Calculated properties

PBE+D3(BJ) gives monoclinic WReTe4 (Pm, #6) a formation energy of 0.0 eV per atom.
PBE+D3(BJ) predicts that monoclinic HfPt3SSe7 (Pm, #6) has a formation energy of -0.6 eV per atom.
GGA-PBEsol gives cubic Cu2NiSn (F-43m, #216) a formation energy of -0.1 eV per atom. Experimentally, Cu2NiSn (alloy, Fm-3m) has a formation enthalpy of -56.39 kJ/mol (298 K, tin solution drop calorimetry).
GGA-PBE predicts that MgZn4CdTe6 (C2) (remark: doubtful: it includes the strain energy of another functional's geometry) has a formation energy of -0.5 eV per atom.
GGA-PBE gives tetragonal TiTaCo6 (P4/mmm, #123) a formation energy of -0.2 eV per atom.
PET-OMat-S (machine-learned potential) predicts that ZrNb2 (Fd-3m) has a formation energy of 0.0 eV per atom.
GGA-PBEsol predicts that trigonal Ga3PAs2 (P3m1, #156) has a formation energy of -0.3 eV per atom.
GGA-PBEsol predicts that WNbIr2Co4 (Amm2) has a formation energy of -0.3 eV per atom.
LDA predicts that Sn2W2S7Se (P3m1) (remark: doubtful: it includes the strain energy of another functional's geometry) has a formation energy of -0.5 eV per atom.
GGA-PBEsol predicts that rhombohedral RbAsF6 (R-3, #148) has a formation energy of -2.5 eV per atom.
GGA-PBEsol gives a sheet of WMoSe4 a formation energy of -0.5 eV per atom.
r²SCAN predicts that trigonal Pt3SSe5 (P3m1, #156) (remark: doubtful: it includes the strain energy of another functional's geometry) has a formation energy of -0.4 eV per atom.
PBE+U predicts that hexagonal Mn4GaAlO7 (P63/mmc, #194) has a formation energy of -2.2 eV per atom.
r²SCAN gives Sr6PbSnO2 (P4/mmm) (remark: doubtful: it includes the strain energy of another functional's geometry) a formation energy of -1.7 eV per atom.
r²SCAN predicts that trigonal Hf2Se3Te (P-3m1, #164) (remark: doubtful: it includes the strain energy of another functional's geometry) has a formation energy of -1.4 eV per atom.
GGA-PBE predicts that orthorhombic ZrMo3N4 (Cmmm, #65) has a formation energy of -0.5 eV per atom.